YAlSi (Cmcm) by SevenNet-l3i5 (machine-learned potential) -> formation energy -0.6 eV/atom
Hg5PbSe6 (P3m1, trigonal) by PBE -> crystallographic density Dx 7.200 g/cm³, average nearest-neighbour interatomic distance 2.730 angstrom, lattice constant a 4.450 angstrom, length of lattice vector c 22.65 angstrom, average of the 4 shortest interatomic distances from the Hg site 2.722 angstrom
BN (P-6m2, hexagonal) by LDA (remark: without LO-TO splitting) -> maximum zone-center phonon frequency (no LO-TO splitting) 1393 cm^-1; vs experiment: BN (hexagonal, P63/mmc): highest zone-centre phonon = 1370 cm⁻¹ (Lorentz oscillator parameters from literature infrared data)
Sn3GeO8 (Cmmm) by PBE (remark: doubtful) -> computed VBM–CBM gap 0.6 eV
rhombohedral KNbO3 (R3m, rhombohedral) by PBEsol -> static dielectric constant 45; vs experiment: KNbO3 (perovskite, Amm2): static permittivity = 700 (298 K)
GaAlNBi (Pmm2) by AM05 -> electronic density of states near the Fermi level (within about 0.2 eV) 0.346 states/eV per atom, ⟨vF⟩ 7.323 10⁵ m/s
MgCuP (Pnma) by SevenNet-l3i5 (machine-learned potential) (remark: without LO-TO splitting) -> maximum zone-center phonon frequency (no LO-TO splitting) 296 cm^-1
Mn3NRh (Pm-3m, cubic), external pressure of 12 GPa by PBE+rVV10L -> atomic volume 10 Å³ per atom
As3Ga4P (R3m, rhombohedral), -4.5% uniaxial deformation along [0001] by PBE -> mean lateral strain ε_lat 0.894 %
LiSn2Zn (P-3m1, trigonal) by PBE -> formation energy -0.1 eV/atom
SeSnTe (P3m1, trigonal), external pressure of 2 GPa by PBE+D3(BJ) -> density of states at the Fermi level 0.488 states/eV per atom, ⟨vF⟩ 6.967 10⁵ m/s
NbP (F-43m, cubic) by SevenNet-l3i5 (machine-learned potential) -> ΔE relative to I41md 868.2 meV per atom
CdS2Zn (P-4m2, tetragonal) by MACE-MPA-0 (machine-learned potential) -> lowest zone-center optical phonon frequency (negative if imaginary) 67.86 cm^-1
zircon-type ScPO4 (I41/amd), -1.5% uniaxial strain along [110] by PBEsol (remark: without LO-TO splitting) -> maximum zone-center phonon frequency (no LO-TO splitting) 1057 cm^-1
MoO6W, isolated sheet, +1.6% equibiaxial in-plane strain by PBEsol -> thickness between the outermost atoms 6.184 angstrom
O4TiZr (Pmn2_1, orthorhombic) by PET-OMat-S+D3(BJ) (machine-learned potential) -> atomic volume 19 Å³ per atom
B8CrW (C2/m, monoclinic) by PET-OMat-S (machine-learned potential) (remark: without LO-TO splitting) -> maximum zone-center phonon frequency (no LO-TO splitting) 856 cm^-1
Al2HfO6Sn (P4/mmm, tetragonal), external pressure of 2 GPa by AM05 -> atomic volume 10 Å³ per atom
Mg3ScAg4 (Im-3m) by PBE -> formation energy -0.2 eV/atom
O4SiSn (P2_1, monoclinic), biaxially strained by +2% in the (001) plane by PBEsol -> atomic volume 18 Å³ per atom
C2NbTi (R-3m, rhombohedral) by r2SCAN (remark: doubtful: it includes the strain energy of another functional's geometry) -> formation energy -0.9 eV/atom
Ge3Sn (P2_1/m, monoclinic), biaxially strained by +0.8% in the (001) plane by r2SCAN -> electronic density of states near the Fermi level (within about 0.2 eV) 0.083 states/eV per atom, energy relative to the unstrained structure 1.056 meV per atom, mean biaxial stress (tension positive) 1.030 GPa
CuPt-ordered AsGa2P by CHGNet 0.3.0 (machine-learned potential) -> atomic volume 22 Å³ per atom
C4Hf2NbTa (C2/m, monoclinic), -1.5% biaxial strain parallel to (001), zero out-of-plane strain by PBE -> average nearest-neighbour interatomic distance 2.234 angstrom, d_min(Ta–first shell) 2.218 angstrom, longest Ta–X distance (X = first-shell neighbor) 2.245 angstrom
B2 NiAl (Pm-3m) by r2SCAN -> electronic density of states near the Fermi level (within about 0.2 eV) 0.400 states/eV per atom, ⟨vF⟩ 7.551 10⁵ m/s, direction-averaged Drude plasma frequency 7.336 eV, ρ0λ averaged over transport directions 7.283 10⁻¹⁶ Ω m²
MoSe8W3 (Imm2, orthorhombic), -1.5% uniaxial deformation along [001] by rVV10 -> atomic volume 21 Å³ per atom
GeSi (P6_3mc, hexagonal), in the SiSn lattice by LDA -> bulk modulus B0 23 GPa
wurtzite AlN by r²SCAN+rVV10 -> lowest zone-center optical phonon frequency (negative if imaginary) 249.6 cm^-1
TiNbSi4 (F222), +1.6% uniaxial strain along [100] by PBEsol -> atomic volume 14 Å³ per atom
cubic LaFeO3 (Pm-3m), at 5 GPa by PW91 (remark: doubtful) -> magnetic moment per atom 0.5 μB per atom; vs experiment: LaFeO3 (orthorhombic perovskite, Pnma) at ambient pressure: saturation moment per atom = 0.0088 μB (single crystal, in a saturating field, weak ferromagnetic moment of canted antiferromagnet)
fcc Ni, applied [110]–[001] shear of +0.75% by PBE -> electronic density of states near the Fermi level (within about 0.2 eV) 1.695 states/eV per atom, ⟨vF⟩ 2.755 10⁵ m/s, spin polarization near EF -79.52 %, largest single-site spin moment (m_max) 0.627 μ_B, energy relative to the unstrained structure 0.250 meV per atom, tangential stress 0.988 GPa; vs experiment: unstrained Ni (Fm-3m): ordered moment = 0.62 μB (for Ni, neutron scattering)
Hf3O8Zr (P-4m2, tetragonal), in the ZrTi3O8 lattice by PBEsol -> computed minimum vertical band gap 4.177 eV